Computed values

HfCd4Pb2O8 (#139) by r²SCAN → magnetic moment 0.00 μB/atom
Be4MgO5 (#160) by r²SCAN → G 120 GPa, elastic modulus 298 GPa
Mo4Ir5Ge (C2/m) by r²SCAN → ρ 15.95 g/cm3, energy above the convex hull of competing phases 48 meV atom⁻¹, cohesive energy per atom 6.50 eV per atom, density of states at the Fermi level 0.56 per eV per atom
elemental sulfur (#107) by rev-vdW-DF2 → formation energy 0.04 eV per atom [observed: S (monoclinic, P21/c): formation enthalpy 0.3 kJ/mol (298 K)]
MnCo2SiO6 (#146) by r2SCAN+U → calculated band-gap energy 1.98 eV
Zn4TiO5 (Pmn21) by r2SCAN+U → volume 11.5 Å^3/atom
Li2B2Se5 (#15) by r²SCAN → volume 18.6 Å^3/atom [observed: volume 18.25 Å³/atom (diffraction)]
InTiCo2(111) (#123) by r²SCAN → surface energy 1.98 J/m2
Al8Os15Ta9 (#216) by r²SCAN → ρ 16.28 g/cm3, cohesive energy per atom 7.53 eV per atom, density of states at the Fermi level 0.029 per eV per atom
molybdenum dinitride (#227) by r²SCAN → ρ 2.69 g/cm3, energy above the convex hull of competing phases 310 meV atom⁻¹
TiFe2Sb (#225), double counting: fixed, bands: r2scan, kelvin: 600 by r2SCAN+DMFT at 600 K with a fixed double counting → share of the density of states projected onto magnetic ions at the poorer gap edge in dynamical mean-field theory (0 if there is no gap or a wide band sets it) 0.00 %
BaCr2As2 (I4/mmm) by r²SCAN → volume 22.6 Å^3/atom
Mn2Au3Sb3 (F-43m) by r2SCAN+rVV10 → formation energy -0.08 eV per atom
CrTi2Ge (#216) by r²SCAN → ρ 6.02 g/cm3, cohesive energy per atom 4.52 eV per atom, density of states at the Fermi level 0.026 per eV per atom
BiCdLi (#216) by r2SCAN+D4 → volume 26.5 Å^3/atom
SnGa2Fe (#113) by r²SCAN → volume 17.8 Å^3/atom
NiCo3 (#139) by r²SCAN → ρ 9.15 g/cm3, energy above the convex hull of competing phases 16 meV atom⁻¹, cohesive energy per atom 4.71 eV per atom, density of states at the Fermi level 0.74 per eV per atom
Li2CoN (P-3m1), j: 0.45, double counting: fixed, bands: r2scan, kelvin: 600 by r2SCAN+DMFT at 600 K with J = 0.45 eV and a fixed double counting → share of the density of states projected onto magnetic ions at the poorer gap edge in dynamical mean-field theory (0 if there is no gap or a wide band sets it) 0.00 %
WCuSi (P4/nmm) by r²SCAN → volume 13.3 Å^3/atom
Rh3Fe2Si (#164) by r²SCAN → volume 13.1 Å^3/atom
RhScNiO5 (#139) by r2SCAN+U → volume 12.8 Å^3/atom
Fe3Co3Pt2 (Amm2) by r²SCAN → magnetic moment 1.97 μB/atom
Mn3Li2Si3O10(10-1) (#15) by r²SCAN → surface energy 0.80 J/m2
FeMn4Ge (#65) by r²SCAN → maximum local magnetic moment 3.42 μ_B, spontaneous magnetization 0.00 T, magnitude of the spin polarisation P at the Fermi energy 0.00 %, E(lowest non-FM order) − E(FM) -164 meV per magnetic atom
Sc2Ir4PtBeB2 (P4/mbm) by r²SCAN → formation energy -0.86 eV per atom
ZnAgBaO3 (#8) by r²SCAN → magnetic moment 0.00 μB/atom
Sr2MnN3 (Cmcm) by HSE06 → calculated minimum vertical gap between the valence and conduction bands 0.85 eV
TiBaCs2Se5 (#4), gap: HSE06, wavelength: 589, thickness: 500 by r²SCAN → calculated EP at the smallest direct gap 0.00 eV
Mn3B2N (Cmmm) by r²SCAN → bulk modulus B 169 GPa
VTa2O7 (#14) by r2SCAN+U+rVV10 (remark: the magnetic order is undecided) → maximum local magnetic moment 0.86 μ_B, spontaneous magnetization 0.10 T, E(lowest non-FM order) − E(FM) 0.0 meV per magnetic atom
FeMnNi2H2Te2O12 (#4) by r2SCAN+U → volume 9.8 Å^3/atom
BeMgB4C4 (#8) by r2SCANh → volume 8.6 Å^3/atom